Computed values

* CdHgTe2 in P-4m2, No. 115, pressure: 1 GPa: DFT (PBEsol) theoretical band gap Eg 0.00 eV
* scandium aluminate in R3c, No. 161: DFT (PBE) low-frequency dielectric constant 16.2
* gray tin (tin): PET-MAD-S 1.6 (machine-learned potential) cell volume per atom 35.6 Å^3/atom [experiment: volume = 34.19 Å³/atom (diffraction)]
* 1T-nickel ditelluride, uniaxial [0001] strain of -3%, laterally clamped: PBE+D3(BJ) (remark: without LO-TO splitting) highest-frequency Γ mode without LO–TO splitting 229 cm-1
* rutile NiF2 in P42/mnm: PBE+U cell volume per atom 11.3 Å^3/atom [experiment: volume = 11.11 Å³/atom (diffraction)]
* rubidium bromide in Pm-3m, No. 221, biaxial ε∥ = -1%, (001) plane: PBEsol+D3(BJ) (remark: without LO-TO splitting) highest-frequency Γ mode without LO–TO splitting 95 cm-1 [experiment: RbBr (Fm-3m): highest zone-centre phonon = 88 cm⁻¹ (film, far-infrared transmission)]
* SiO2 in P6222: HSE06 hybrid DFT theoretical minimum direct energy gap 7.753 eV [experiment: SiO2 (P42/mnm): optical gap = 8.75 eV (single crystal, 290 K, optical absorption threshold)]
* In3GaSe3S, sheet, biaxially strained in plane by +0.75%: DFT (PBEsol) theoretical minimum direct energy gap 1.557 eV
* CaSr3 in Pm-3m, No. 221: r2SCAN meta-GGA cell volume per atom 53.1 Å^3/atom
* 1T-SnSe2 in P-3m1, +2% biaxial strain in the (0001) plane, other dimensions held: DFT-LDA (remark: without LO-TO splitting) highest-frequency Γ mode without LO–TO splitting 236 cm-1
* ZrHf3Si4 in Pmmm: PET-OMat-S (machine-learned potential) minimum optical phonon frequency ω_min at the Γ point (imaginary modes negative) -47.91 cm-1
* Hf3Cu4Ge2 in P-62m, No. 189: LAK density of states within about 0.2 eV of the Fermi energy 0.296 states/eV per atom
* L12 TiPt3 in Pm-3m, +0.5% biaxial strain in the (110) plane: WC ⟨vF⟩ 2.761 10⁵ m/s
* TiWAs2 in Imm2, No. 44: AM05 theoretical band gap Eg 0.00 eV
* YScInN3 in Cm, No. 8, +3% shear deformation between [001] and [010]: DFT (PBEsol) average electron effective mass 0.36 m_e
* La3FeAl2O9 in P4/mmm, No. 123, biaxial ε∥ = +0.8%, (001) plane: DFT (PBEsol) density of states within about 0.4 eV of the Fermi energy 0.196 states/eV per atom, DOS spin polarization near EF -62.73 %, energy relative to the unstrained structure 1.646 meV per atom, half-trace of the in-plane stress tensor (compression negative) 3.163 GPa